Simulation summary

MnCoPtNi (Pmmm), -0.75% biaxial strain in the (001) plane; WC; computed band gap: 0.00 eV
ZrGeO4 (I41md); evGW0@r²SCAN; computed band gap: 4.16 eV
Co₄Ca₂B₄ON (Cmmm); PBEsol+DMFT; computed band gap: 0.00 eV
TaF4 (I4/mmm), -3% biaxial strain in the (001) plane; rVV10; computed band gap: 0.00 eV
Ca2Ti2SnO8 (C2/m); TASK; computed band gap: 3.99 eV
TiZr₂HfO₈ (P4̄2m); mBJ; computed band gap: 4.41 eV
TaZrMo2P4 (Amm2); DFT (PBEsol); computed band gap: 0.00 eV
N (P42/mnm); HSE06+D3; computed band gap: 9.08 eV; vs expt.: N2 (Pa-3): optical gap = 8.5 eV (film, 6 K, VUV absorption)
Ga₃La₂Ca (P4/mmm), -2.4% [001] uniaxial strain; hybrid DFT (HSE06); computed band gap: 0.00 eV
Cd2Ag3 (Immm), -4.5% uniaxial strain along [001]; hybrid DFT (HSE06); computed band gap: 0.00 eV
Mg2ZnCu2O5 (Imm2), on the lattice of Mg2ZnCd2O5; HISS (remark: doubtful); computed band gap: 2.96 eV
Mo2SSe2Te (Pm), +1% biaxial strain in the (001) plane; LDA (VWN); computed band gap: 0.73 eV
Al₅LaY₄ (P4/mmm); DFT (r2SCAN); computed band gap: 0.00 eV
MgSnBr6 (R-3), -1.5% biaxial strain in the (0001) plane; GW (G0W0 from HSE06); computed band gap: 3.23 eV
Ga₂MgCa (Fm3̄m); LDA (VWN); computed band gap: 0.00 eV
Sc2S (P4/nmm), -0.75% biaxial strain in the (100) plane; r²SCAN+D3(BJ); computed band gap: 0.00 eV
GaZnScSi (Pmmm), at the lattice parameters of ScZnGaAl; DFT (r2SCAN); computed band gap: 0.00 eV
Cd3SSe2 (Cmc21), on the lattice of Hg3SSe2; hybrid DFT (HSE06); computed band gap: 1.78 eV
Sn₂CdZnP₃As (P1), (001) in-plane biaxial strain of +1%; LAK; computed band gap: 1.11 eV
IBrCl₂ (P1̄), pressure: 8 GPa; vdW-DF3-opt2; computed band gap: 0.71 eV
RhMgN (P4/mmm); hybrid DFT (HSE06); computed band gap: 0.00 eV
scandium sesquiselenide (Sc₂Se₃) (Pnma); hybrid DFT (HSE06); computed band gap: 0.56 eV; vs expt.: Sc2Se3 (Fddd): band gap = 2.13 eV
InLa₂Ge (Amm2); HSE03+SOC; computed band gap: 0.00 eV
CsRbSb2F8 (C2); PBE0; computed band gap: 6.38 eV
ZnAg₂SiS₂Te₂ (C2); GW (G0W0 from PBEsol); computed band gap: 1.45 eV
4H-SnS2 (P63mc), at 6 GPa; r²SCAN+D3(BJ); computed band gap: 1.10 eV; vs expt.: SnS2 (4-layer polytype, P63mc) at ambient pressure: band gap = 2.22 eV (optical absorption)
Cd₄SSe₂Te (I4̄2m); hybrid DFT (HSE06); computed band gap: 1.52 eV
CdH₄O₂Br₂ (C2/m), at the lattice parameters of MgH₄O₂Br₂; DFT (PBEsol); computed band gap: 3.29 eV
rhombohedral potassium metaniobate, (112̄0) in-plane biaxial strain of -1%; r²SCAN+D3(BJ); computed band gap: 2.49 eV
CuZn2BS4 (I-4); DFT (LDA); computed band gap: 1.96 eV
In₃BN₄ (P4̄3m), pressure: 9 GPa; DFT (r2SCAN); computed band gap: 0.15 eV
AgCuGa2Te3S (Cm), +1.5% biaxial strain in the (001) plane; HISS; computed band gap: 0.89 eV